Simulation summary

DFT-r2SCAN gives Cu4Br3Cl in Pm-3m a conduction-band effective mass of 0.34 m₀.

HSE03 gives a sheet of Bi2ScSbTe6 a calculated E_g (direct) of 1.652 eV.

WC predicts that CaAl2Si2-type BaCd2As2 (remark: doubtful: the gap is so narrow that the bands may be crossed or inverted) has a calculated E_g of 0.07 eV. As measured, it has a band gap of 0.73 eV (powder, photoluminescence).

MACE-MPA-0 (machine-learned potential) gives Pt2HgTe3 (platinum mercury telluride) in P-3m1 an E_form of -0.37 eV per atom.

DFT-r2SCAN gives Si6GeC5 in P31m (-3% uniaxial strain along [11-20]) a mean ε_trans of 0.448 %.

DFT (LDA) gives cinnabar-type mercury(II) selenide a Debye temperature Θ_D from the average sound velocity of 162.7 K. As measured, HgSe (F-43m) has a Debye temperature of 151 K (from elastic constants, 10 MHz pulse-echo elastic constants).

DFT-HSE06 gives LaPb2TaO6 (lanthanum lead tantalum oxide) in Pmm2 a calculated E_g of 2.81 eV.

DFT-r2SCAN predicts that LaNiGa2 in Cmmm (at 3 GPa) has a density of states within about 0.2 eV of the Fermi energy of 0.645 states/eV per atom.

DFT-PBEsol gives YSc2Al2N5 (yttrium scandium aluminum nitride) in I4mm a calculated E_g (direct) of 0.381 eV.

GFN1-xTB (tight binding) predicts that ZrV4N5 (zirconium vanadium nitride) in Immm (+1.2% uniaxial deformation along [100]) has a strain energy E_s of 0.758 meV atom⁻¹ and a σ (uniaxial, tension positive) of 3.403 GPa.

PET-OMat-S (machine-learned potential) predicts that Pb3CdSeTe3 in Pmmm (-2.4% uniaxial deformation along [010]) (remark: without LO-TO splitting) has an ω_max(Γ) of 118 cm^-1.

HSE06@PBE predicts that GaAl2B3N6 in Amm2 has a calculated E_g (direct) of 4.561 eV.